Relaxed structures from a DFT study of Cu on Ge's site in GeO2 (P3121)

They can include metastable forms and reference structures, such as a clean host or a free molecule. Learned potentials proposed many of the starting structures, and made any amorphous part.

A periodic cell (CuGe23O48, charge +3), relaxed in DD-RSH-CAM with forces of up to 0.16 eV/Å left:
72
Lattice="-4.9875 -8.6387 0 -9.9751 0 0 0 0 -11.3487" pbc="T T T"
Ge -11.052 -2.003 -11.31
O -6.487 -0.331 -11.189
O -4.132 -4.662 -10.818
O -1.795 -0.519 -10.807
O -9.269 -4.825 -10.749
O -8.926 -7.509 -10.061
O -6.246 -2.953 -10.101
O -11.122 -2.995 -9.901
Cu -10.736 -8.385 -9.678
Ge -5.256 -4.239 -9.573
Ge -2.727 -0.016 -9.471
Ge -10.201 -4.338 -9.4
O -13.542 -8.324 -9.333
O -6.196 -5.578 -9.049
O -11.203 -5.661 -8.89
O -3.888 -1.141 -8.86
O -9.063 -0.645 -8.913
O -6.803 -8.076 -8.155
O -4.33 -3.813 -8.186
O -9.178 -4.081 -8.036
O -11.437 -8.162 -7.909
Ge -6.119 -6.578 -7.665
Ge -3.751 -2.329 -7.592
Ge -11.136 -6.465 -7.384
O -4.533 -6.814 -7.066
O -2.126 -2.53 -7.083
O -9.549 -6.831 -6.887
Ge -8.703 -3.31 -6.613
O -7.051 -2.973 -6.586
O -6.999 -5.957 -6.301
O -4.601 -1.719 -6.233
O -12.109 -5.877 -6.149
O -9.605 -1.958 -6.129
Ge -3.748 -6.243 -5.656
Ge -1.297 -1.967 -5.697
Ge -8.522 -6.298 -5.639
Ge -6.108 -2.012 -5.495
O -9.112 -4.592 -5.29
O -6.842 -0.508 -5.167
O -1.804 -0.427 -5.171
O -4.351 -4.765 -5.03
O -13.792 -7.358 -4.364
O -11.368 -3.096 -4.385
O -8.626 -7.275 -4.255
O -6.013 -2.881 -4.005
Ge -10.231 -4.236 -3.835
Ge -7.8 -0.003 -3.829
Ge -2.718 -0.024 -3.778
Ge -5.271 -4.367 -3.657
O -10.971 -5.73 -3.544
O -3.65 -1.391 -3.279
O -8.777 -1.282 -3.248
O -6.391 -5.538 -3.139
O -11.754 -8.152 -2.556
O -9.248 -3.838 -2.517
O -6.75 -8.247 -2.419
O -4.1 -4.073 -2.261
Ge -11.087 -6.666 -2.088
Ge -6.26 -6.712 -1.866
Ge -3.504 -2.362 -1.882
Ge -8.622 -2.346 -1.908
O -4.593 -6.717 -1.451
O -9.557 -6.903 -1.371
O -7.013 -2.678 -1.434
O -1.927 -2.673 -1.318
O -12.029 -5.724 -0.982
Ge -3.706 -5.367 -0.933
O -4.445 -1.923 -0.565
O -7.081 -6.206 -0.451
O -9.458 -1.777 -0.519
Ge -6.131 -1.942 -0.16
Ge -8.722 -6.317 -0.005

A periodic cell (CuGe23O48, charge +1, net moment 2 μB), relaxed in DD-RSH-CAM with forces of up to 0.26 eV/Å left:
72
Lattice="-4.9875 -8.6387 0 -9.9751 0 0 0 0 -11.3487" pbc="T T T"
Ge -8.711 -6.304 -11.33
Ge -11.097 -2.038 -11.28
O -6.708 -0.326 -11.127
O -4.219 -4.577 -10.856
O -9.314 -4.811 -10.772
O -1.715 -0.509 -10.78
O -6.253 -2.886 -10.072
O -8.71 -7.387 -10.004
O -11.281 -3.133 -9.965
Ge -5.255 -4.168 -9.526
Cu -11.829 -8.581 -9.394
Ge -7.635 -8.598 -9.443
Ge -10.262 -4.396 -9.401
O -8.796 -0.297 -9.291
O -6.173 -5.513 -8.987
O -3.681 -1.198 -8.867
O -11.17 -5.724 -8.824
O -9.259 -1.368 -8.786
O -4.286 -3.77 -8.167
O -6.643 -8.069 -8.146
O -9.216 -3.897 -8.113
O -11.59 -8.227 -7.67
Ge -6.035 -6.554 -7.614
Ge -3.615 -2.314 -7.572
Ge -11.014 -6.677 -7.37
Ge -8.643 -2.45 -7.44
O -4.406 -6.732 -7.105
O -9.346 -6.755 -6.976
O -2.016 -2.603 -7.021
O -6.999 -2.545 -7.012
O -6.851 -5.984 -6.204
O -4.488 -1.724 -6.211
O -11.911 -5.926 -6.101
O -9.498 -1.817 -6.115
Ge -13.534 -6.267 -5.683
Ge -6.09 -1.93 -5.662
Ge -8.455 -6.211 -5.634
Ge -11.138 -2.026 -5.649
O -9.047 -4.694 -5.092
O -1.738 -0.498 -5.142
O -4.151 -4.787 -5.015
O -6.733 -0.493 -5.032
O -13.757 -7.406 -4.412
O -8.622 -7.332 -4.328
O -11.225 -3.106 -4.322
O -6.097 -3.005 -4.293
Ge -5.242 -4.379 -3.788
Ge -10.146 -4.341 -3.817
Ge -7.796 -0.028 -3.774
Ge -2.723 -0.047 -3.826
O -11.091 -5.702 -3.399
O -6.351 -5.551 -3.259
O -3.679 -1.397 -3.306
O -8.801 -1.288 -3.19
O -6.782 -8.225 -2.446
O -11.842 -8.144 -2.443
O -9.266 -3.896 -2.415
O -4.179 -4.017 -2.283
Ge -11.146 -6.664 -1.981
Ge -6.296 -6.672 -1.947
Ge -8.644 -2.393 -1.877
Ge -3.56 -2.332 -1.886
O -4.639 -6.678 -1.47
O -7.001 -2.639 -1.439
O -9.62 -6.952 -1.286
O -1.999 -2.647 -1.304
O -12.111 -5.724 -0.879
Ge -3.776 -5.32 -0.943
O -7.129 -6.055 -0.594
O -4.507 -1.783 -0.608
O -9.488 -1.859 -0.477
Ge -6.168 -1.867 -0.142

A periodic cell (CuGe23O48, net moment 3 μB), relaxed in DD-RSH-CAM with forces of up to 0.15 eV/Å left:
72
Lattice="-4.9875 -8.6387 0 -9.9751 0 0 0 0 -11.3487" pbc="T T T"
Ge -11.08 -2.04 -11.323
O -6.798 -0.422 -11.142
O -9.28 -4.842 -10.783
O -4.228 -4.706 -10.785
O -1.671 -0.517 -10.77
O -13.745 -7.323 -10.079
O -6.231 -2.936 -10.059
O -8.674 -7.405 -10.035
O -11.216 -3.107 -9.976
Cu -12.262 -8.632 -9.462
Ge -5.261 -4.221 -9.485
Ge -2.652 0 -9.458
Ge -10.25 -4.418 -9.432
O -11.219 -5.702 -8.857
O -6.227 -5.532 -8.941
O -3.684 -1.236 -8.881
O -8.769 -1.316 -8.83
O -6.661 -8.121 -8.145
O -9.216 -3.935 -8.131
O -4.293 -3.797 -8.133
O -11.797 -8.211 -7.778
Ge -6.095 -6.598 -7.592
Ge -3.651 -2.321 -7.557
Ge -8.644 -2.477 -7.471
Ge -11.13 -6.715 -7.434
O -4.475 -6.783 -7.073
O -9.473 -6.842 -6.985
O -7.028 -2.652 -6.965
O -2.052 -2.588 -6.998
O -6.973 -6.027 -6.229
O -9.538 -1.781 -6.199
O -4.543 -1.704 -6.227
O -11.971 -5.938 -6.137
Ge -8.573 -6.254 -5.659
Ge -3.619 -6.246 -5.678
Ge -6.139 -1.948 -5.662
Ge -1.18 -1.991 -5.649
O -4.268 -4.759 -5.128
O -9.184 -4.746 -5.111
O -6.778 -0.474 -5.095
O -1.743 -0.466 -5.123
O -13.748 -7.369 -4.38
O -8.668 -7.334 -4.322
O -11.23 -3.07 -4.322
O -6.197 -3.002 -4.306
Ge -12.758 -8.638 -3.784
Ge -7.699 -8.637 -3.784
Ge -10.204 -4.337 -3.787
Ge -5.216 -4.299 -3.778
O -11.182 -5.635 -3.259
O -6.238 -5.567 -3.242
O -8.759 -1.268 -3.186
O -3.678 -1.304 -3.245
O -11.762 -8.164 -2.474
O -4.192 -3.891 -2.458
O -6.729 -8.169 -2.445
O -9.252 -3.877 -2.44
Ge -11.125 -6.691 -1.905
Ge -6.163 -6.647 -1.916
Ge -8.603 -2.391 -1.888
Ge -3.58 -2.383 -1.909
O -4.549 -6.862 -1.362
O -6.98 -2.699 -1.429
O -9.528 -6.936 -1.34
O -1.98 -2.61 -1.34
O -7.039 -6.051 -0.567
O -12.015 -5.99 -0.6
O -4.479 -1.798 -0.581
O -9.458 -1.858 -0.49
Ge -3.654 -6.166 -0.091
Ge -6.136 -1.922 -0.134
Ge -8.638 -6.319 -0.009

A periodic cell (CuGe23O48, charge +1, atomic moments summing to 1.8 μB), relaxed in r2SCAN with forces of up to 0.44 eV/Å left:
72
Lattice="-4.9875 -8.6387 0 -9.9751 0 0 0 0 -11.3487" pbc="T T T"
Ge -8.68 -6.257 -11.321
Ge -11.095 -1.994 -11.283
O -6.69 -0.179 -11.103
O -4.213 -4.472 -10.855
O -9.322 -4.699 -10.844
O -1.724 -0.399 -10.843
O -6.349 -2.824 -9.98
O -8.769 -7.3 -9.912
O -11.391 -3.088 -9.924
Ge -5.312 -4.168 -9.501
Cu -12.093 -8.562 -9.385
Ge -7.681 -8.591 -9.43
Ge -10.326 -4.4 -9.421
O -8.904 -0.199 -9.185
O -6.249 -5.586 -9.038
O -11.25 -5.806 -8.924
O -9.264 -1.459 -8.909
O -3.762 -1.26 -8.944
O -6.647 -8.181 -8.06
O -9.258 -4.001 -8.055
O -4.296 -3.877 -8.089
O -11.493 -8.381 -7.704
Ge -6.007 -6.604 -7.606
Ge -3.592 -2.351 -7.578
Ge -8.636 -2.483 -7.465
Ge -10.954 -6.75 -7.433
O -4.306 -6.794 -7.18
O -9.231 -6.811 -7.065
O -6.936 -2.631 -7.076
O -1.923 -2.632 -7.088
O -4.404 -1.692 -6.152
O -11.804 -5.931 -6.107
O -6.75 -5.943 -6.136
O -9.413 -1.72 -6.094
Ge -13.483 -6.248 -5.701
Ge -11.105 -1.975 -5.657
Ge -6.08 -1.903 -5.688
Ge -8.429 -6.174 -5.643
O -1.731 -0.386 -5.203
O -4.114 -4.689 -5.102
O -9.064 -4.605 -5.15
O -6.725 -0.389 -5.106
O -13.82 -7.347 -4.353
O -8.704 -7.264 -4.269
O -11.288 -3.049 -4.273
O -6.201 -2.976 -4.263
Ge -10.195 -4.353 -3.812
Ge -5.264 -4.38 -3.83
Ge -7.824 -0.037 -3.778
Ge -2.768 -0.033 -3.836
O -11.19 -5.751 -3.43
O -3.784 -1.41 -3.369
O -6.386 -5.609 -3.298
O -8.867 -1.355 -3.258
O -11.835 -8.257 -2.374
O -6.795 -8.327 -2.382
O -9.274 -4.002 -2.346
O -4.185 -4.036 -2.29
Ge -11.123 -6.717 -1.95
Ge -6.265 -6.726 -1.922
Ge -8.628 -2.435 -1.872
Ge -3.578 -2.312 -1.883
O -4.551 -6.783 -1.461
O -1.951 -2.671 -1.36
O -6.929 -2.648 -1.446
O -9.513 -7.011 -1.334
Ge -3.739 -5.337 -0.919
O -12.028 -5.731 -0.764
O -7.026 -5.998 -0.522
O -4.449 -1.666 -0.531
O -9.419 -1.801 -0.425
Ge -6.162 -1.8 -0.09
